DFT (PBE) predicts that an In dopant on a Zn site in zinc telluride (ZnTe) (1/16 substitution) has a calculated largest energy gap near the Fermi level of 0.843 eV and a calculated energy gap between occupied and unoccupied states of 0.000 eV. Measurements on undoped ZnTe (cubic, F-43m) find a band gap of 2.25 eV (300 K).
DFT (PBEsol) gives trigonal SnSi$_2$Ge$_3$(11$\bar{2}$0) surface (P3m1, No. 156) (slab thickness 4.1 Å, H-passivated) a slab thickness between the outermost non-H nuclei of 2.143 Å and a minimum pair distance r$_{min}$ (H atoms omitted) of 2.340 Å.
DFT (r2SCAN) gives a Mn dopant on a Ru site in tetragonal NiRuSi$_4$ (P4/mmm, No. 123) (1/4 substitution) a density of states N(E) averaged over approximately E$_F$ ± 0.4 eV of 0.344 states/eV per atom, a spin polarization near the Fermi level of -9.93 %, a net spin magnetic moment per cell of 1.815 Bohr magnetons and a largest on-site spin moment of 1.895 Bohr magnetons.
DFT (PBEsol) gives trigonal Co$_2$NiSiGe (P3m1, No. 156) a density of states N(E) averaged over approximately E$_F$ ± 0.2 eV of 0.792 states/eV per atom.
DFT (PBEsol) predicts that a (111) film of NbIr3 (about 9 Å thick, with Rh for the outermost Ir) has a density of states N(E) averaged over approximately E$_F$ ± 0.2 eV of 0.908 states/eV per atom.
DFT (PBE) predicts that tetragonal Nb$_3$B$_2$ (P4/mbm, No. 127) has a V/N of 12.7 Å3/atom.
DFT (PBEsol) predicts that monoclinic SnSi$_5$N$_8$ (Pm, No. 6) has a V/N of 11.3 Å3/atom.
PET-MAD-S 1.6 (machine-learned potential) gives trigonal GeSi$_2$ (P3m1, No. 156) a V/N of 21.0 Å3/atom.
rSCAN gives face-centered cubic elemental magnesium a density of states N(E) averaged over approximately E$_F$ ± 0.4 eV of 0.434 states/eV per atom.
DFT (PBE) predicts that a neutral Al-on-P antisite (next to 4 Al and 2 Ga) in tetragonal GaAlP$_2$ (P4/mmm, No. 123) (pure-element reservoirs, 32-atom supercell) (remark: doubtful: it includes the strain energy of another functional's geometry) has a ΔE$_f$ of 1.30 eV.
MACE-MPA-0 (machine-learned potential) predicts that orthorhombic zirconium(III) nitride (ZrN) (Immm, No. 71) has a V/N of 12.2 Å3/atom. When ZrN (Fm-3m) is measured, the volume is 11.99 Å³/atom (diffraction).
DFT (PBE) predicts that rhombohedral Ta$_3$TiC$_3$(11$\bar{2}$0) surface (R3m, No. 160) (slab thickness = 7.7 Å) has a WF of 3.45 eV.
optB88-vdW predicts that tetragonal IrLaP(110) surface (I4$_1$md, No. 109) (slab thickness = 8.7 Å) has a WF of 3.73 eV.
DFT (PBE) predicts that HfZr2TiSi4 (Pm) has an E$_{form}$ of -0.86 eV per atom.
EAM (force field) predicts that tetragonal Pt$_3$W(100) surface (I4/mmm, No. 139) (slab thickness = 5.9 Å) has a surface formation energy of 2.15 J/m².
DFT (r2SCAN) gives the (110) surface plane of cubic plumbous chloride (PbCl$_2$) (Fm$\bar{3}$m, No. 225) (slab thickness = 12.2 Å) a calculated electronic band gap of 3.72 eV. In experiments on bulk PbCl2 (orthorhombic, Pnma), the band gap is 4.88 eV (298 K).
DFT (PBE) predicts that a neutral Mg monovacancy in rhombohedral MgGeTi₂O₆ (No. 146) (40-atom host supercell, chemical potentials taken from the elemental phases) has a ΔE$_f$ of 3.28 eV.
DFT (PBE) predicts that orthorhombic zinc germanium dinitride(100) surface (slab thickness = 8.2 Å) (remark: doubtful: it includes the strain energy of another functional's geometry) has a surface formation energy of 1.75 J/m².
DFT (PBE) predicts that a neutral Hf-on-Ga antisite in HfAgGa2 (P4/mmm) (32-atom cell) has a density of states N(E) averaged over approximately E$_F$ ± 0.4 eV of 0.434 states/eV per atom.
PET-OMat-S (machine-learned potential) gives bcc titanium a V/N of 17.2 Å3/atom. Experimentally, Ti (Im-3m) has a volume of 17.68 Å³/atom (298 K, diffraction).
DFT (r2SCAN) predicts that the (110) surface of B2 CoAl (Pm-3m) (6.0 Å film) (remark: doubtful: it includes the strain energy of another functional's geometry) has a surface formation energy of 2.50 J/m².
DFT (PBEsol) predicts that the (10-10) surface of PbSnS2 (R-3m) (5.9 Å film) has a mean nearest-neighbour distance of 2.632 Å, a slab thickness d between the centres of the outermost atoms of 5.266 Å and a minimum distance between any two atoms of 2.430 Å.
DFT (LDA) predicts that P substituting for S (next to 2 In and 1 Sn) in In4SnS8 (R3m) (1 in 16) has a calculated energy gap between occupied and unoccupied states of 0.000 eV.
PET-OMat-S (machine-learned potential) gives monoclinic Ga$_5$AlAs$_6$(010) surface (Cm, No. 8) (slab thickness = 6.1 Å) a surface formation energy of 0.58 J/m².
DFT (PBEsol) gives orthorhombic Ga$_2$AsCl(100) surface (Pmn2$_1$, No. 31) (slab thickness = 7.9 Å) an EA of 4.08 eV.
vdW-DF gives an atomically thin sheet of rhombohedral tungsten(IV) sulfide (4-layer stack) (remark: doubtful) an EA of 4.19 eV.
DFT (PBE) predicts that the (10$\bar{1}$0) surface plane of hexagonal tantalum(III) nitride (TaN) (P6$_3$/mmc, No. 194) (slab thickness = 5.1 Å) has a density of states N(E) averaged over approximately E$_F$ ± 0.2 eV of 0.553 states/eV per atom.
r2SCAN+D3(BJ) gives an atomically thin sheet of monoclinic HfSSe (Cm, No. 8) (2-layer stack) a cleaving energy of 0.33 J/m².
PBE+D3(BJ) gives WVSe4 (P-6m2) a density of states N(E) averaged over approximately E$_F$ ± 0.4 eV of 0.293 states/eV per atom, a spin polarization near the Fermi level of -19.88 % and a largest on-site spin moment of 0.838 Bohr magnetons.
PW91 predicts that SnSi4Ge5 (Cm) has a density of states N(E) averaged over approximately E$_F$ ± 0.4 eV of 0.069 states/eV per atom.
DFT (PBE) predicts that the (100) facet of niobium tungsten chromium nitride (NbWCr$_{2}$N$_{2}$) (P4/nmm, tetragonal) (slab thickness = 9.0 Å) (remark: doubtful) has a density of states N(E) averaged over approximately E$_F$ ± 0.2 eV of 0.684 states/eV per atom.
DFT (r2SCAN) gives TiNb2MoSi8 (C222) an a of 8.355 Å, a lattice constant b of 8.604 Å and a c lattice constant of 4.728 Å.